Computed values

PBEsol predicts that beta-GeS₂ (P2₁/c) has a formation energy of -0.33 eV atom⁻¹. In experiments on it, the formation enthalpy is -125 kJ/mol (at 298 K, by fluorine bomb calorimetry).

vdW-DF2 predicts that CsCl-type AgMg has a formation energy of -0.27 eV atom⁻¹. When it is measured, the formation enthalpy is -37.6 kJ/mol (B2).

HSEsol gives In₂Ba₂Se₅ (Pbca) a formation energy of -1.46 eV atom⁻¹.

BEEF-vdW gives AgTe (Pnma) a formation energy of -0.04 eV atom⁻¹.

PET-OMat (a learned potential that was trained on PBE), at its own relaxed structure and not DFT's gives hexagonal GaPtMn (P6₃/mmc) a formation energy of -0.43 eV atom⁻¹.

PBE0 predicts that tetragonal PbTiO3 (P4mm) has a formation energy of -2.40 eV atom⁻¹. When it is measured, the formation enthalpy is -1145.2 kJ/mol, or -2.3738 eV/atom (tetragonal, 298 K).

HSE06, corrected for spin-orbit coupling predicts that Pb2(VO)3(SeO3)5 (Pnma) has a formation energy of -1.41 eV atom⁻¹.

r2SCAN predicts that Ga₅Gd₃O₁₂ garnet has a formation energy of -2.77 eV atom⁻¹.

LAK gives L12 Al₃Sc (Pm3̄m) a formation energy of -0.47 eV atom⁻¹. Experiment gives Al3Sc (Pm-3m) a formation enthalpy of -174 kJ/mol (L12 ordered cubic, 300 K).

HSE06 predicts that delafossite LaCuO2 (R-3m) has a formation energy of -2.43 eV atom⁻¹.

BEEF-vdW predicts that antiferroelectric KCN has a formation energy of -0.40 eV atom⁻¹. As measured, KCN (Fm-3m) has a formation enthalpy of -113 kJ/mol, or -0.39 eV/atom (298 K).

vdW-DF3-opt2 predicts that A15 Mo3Si (Pm-3n) has a formation energy of -0.31 eV atom⁻¹. In experiments on it, the formation enthalpy is -27.82 kcal/mol (298 K).

LDA gives Mg₂EuSb₂ (P3̄m1) a formation energy of -0.78 eV atom⁻¹.

SCAN predicts that SmRh2 (Fd-3m) has a formation energy of -0.78 eV atom⁻¹. In the lab, it shows a formation enthalpy of -197 kJ/mol (by direct synthesis calorimetry).

PET-OMATPES (a learned potential that was trained on r²SCAN), at its own relaxed structure and not DFT's gives D022 Al₃Ti a formation energy of -0.43 eV atom⁻¹. When it is measured, the formation enthalpy is -146.4 kJ/mol (DO22, 298 K).

vdW-DF-cx gives Cs2AgBiBr6 (Fm-3m) a formation energy of -1.15 eV atom⁻¹.

optB88-vdW predicts that Heusler MnRu₂Si (Fm3̄m) has a formation energy of -0.39 eV atom⁻¹.

vdW-DF-cx predicts that tetragonal TlSe (I4/mcm) has a formation energy of -0.26 eV atom⁻¹. Experimentally, it has a formation enthalpy of -14.65 kcal/mol (298 K).

LAK predicts that Ba3MgTa2O9 (P-3m1) has a formation energy of -3.33 eV atom⁻¹.

vdW-DF-cx gives Cs2Cd3Te4 (Ibam) a formation energy of -0.70 eV atom⁻¹.

r²SCAN0 gives ferroelectric TaLiO₃ (R3c) a formation energy of -2.98 eV atom⁻¹. Experiment gives it a formation enthalpy of -1416 kJ/mol (rhombohedral, powder, 298 K, oxide melt solution calorimetry with thermochemical cycle).

r²SCAN+D4 gives Sr2YTaO6 (P21/c) a formation energy of -3.51 eV atom⁻¹.

rev-vdW-DF2 predicts that MgCaSi (Pnma) has a formation energy of -0.48 eV atom⁻¹.

SCAN predicts that CrCl₂ (Pnnm) has a formation energy of -1.39 eV atom⁻¹. Experiment gives CrCl2 (Pnnm) a formation enthalpy of -395.4 kJ/mol (orthorhombic, 298 K).